monoclinic ZnHgSe2 (Cm), at 1 GPa / r²SCAN+SOC / volume 25.3 Å³ per atom
trigonal Sn2Zr4CN (P-3m1) / r²SCAN+SOC / volume 17.7 Å³ per atom
trigonal Ga2Pd2HfLa (P-3m1) / DFT-r2SCAN / volume 20.2 Å³ per atom
alpha-CdSO4, at 2 GPa / DFT-PBEsol / volume 11.9 Å³ per atom [experiment: CdSO4 (Pmn21) at ambient pressure: volume = 12.12 Å³/atom (diffraction)]
tetragonal Al2Ru (I4/mmm) / optPBE-vdW / volume 14.1 Å³ per atom
tetragonal Cd3Mg2Te5 (I-4m2), +2.4% uniaxial strain along [100] / WC / volume 33.9 Å³ per atom
tetragonal AlNi4Rh2Ge5 (I4/mmm) / DFT-HSE06 / volume 12.8 Å³ per atom
monoclinic Ag2SiS3 (Cc), -1% uniaxial strain along [010] / DFT-PBEsol / volume 20.4 Å³ per atom
B4Sb3As (P-43m) / PET-MAD-S 1.6 (machine-learned potential) / volume 16.9 Å³ per atom
Ag9Au (P4/mmm) / PET-OMat-S (machine-learned potential) / volume 17.9 Å³ per atom
tetragonal AlInCdTe4 (I-4) / PET-MAD-S 1.6 (machine-learned potential) / volume 34.9 Å³ per atom
tetragonal PtIr5 (P4/mmm) / r²SCAN+rVV10 / volume 14.3 Å³ per atom
HfSn3S8 (P-3m1) / r²SCAN+D3(BJ) / volume 23.0 Å³ per atom
hexagonal Mg3BN3 / PET-OMat-S (machine-learned potential) / volume 12.7 Å³ per atom [experiment: volume = 12.46 Å³/atom (diffraction)]
rhombohedral VSc3O6 (R3) / DFT-r2SCAN / volume 11.2 Å³ per atom
Ba-I, +1.5% biaxial strain in the (001) plane / mBEEF / volume 67.8 Å³ per atom [experiment: unstrained Ba (Im-3m): volume = 62.50 Å³/atom (5 K, diffraction)]
tetragonal TlCuTe2 (I-42d), -1.5% biaxial strain in the (001) plane / DFT-PBEsol / volume 30.3 Å³ per atom
tetragonal MgCaBa (I4mm), +2% biaxial strain in the (110) plane / DFT (LDA) / volume 38.7 Å³ per atom
orthorhombic Ru5Nb (Cmmm) / DFT-HSE06 / volume 14.0 Å³ per atom
RuGe2 (C2/m), -0.5% uniaxial strain along [100] / DFT-r2SCAN / volume 15.5 Å³ per atom
orthorhombic SnGaMg6 (Amm2) / DFT (LDA) / volume 21.5 Å³ per atom
Ga3BAs4 (P-4m2) / GFN1-xTB (tight binding) / volume 21.0 Å³ per atom
orthorhombic CoGe (Pnma) / DFT-r2SCAN / volume 12.8 Å³ per atom
HgCd4S2Te3 (R3m) / Stillinger-Weber (force field) / volume 30.0 Å³ per atom
cubic Ag4Si (Im-3m) / DFT (LDA) / volume 18.6 Å³ per atom
cubic perovskite CsCaCl3 (Pm-3m) / MS-PBEl / volume 33.9 Å³ per atom
NbMoSi4 (P4/mmm) / r²SCAN+SOC / volume 14.0 Å³ per atom
SrTe (P63/mmc), at 1.5 GPa / DFT-PBEsol / volume 35.2 Å³ per atom
rhombohedral GaMn3Hf2 (R-3m) / DFT-r2SCAN / volume 14.3 Å³ per atom
tetragonal Zn3GaCu2 (P-4m2) / r²SCAN+rVV10 / volume 15.2 Å³ per atom
cubic SnLiPd2 (Fm-3m) / DFT-r2SCAN / volume 15.6 Å³ per atom [experiment: volume = 15.36 Å³/atom (diffraction)]
monoclinic Al3InSb4 (Cm) / AM05 / volume 31.0 Å³ per atom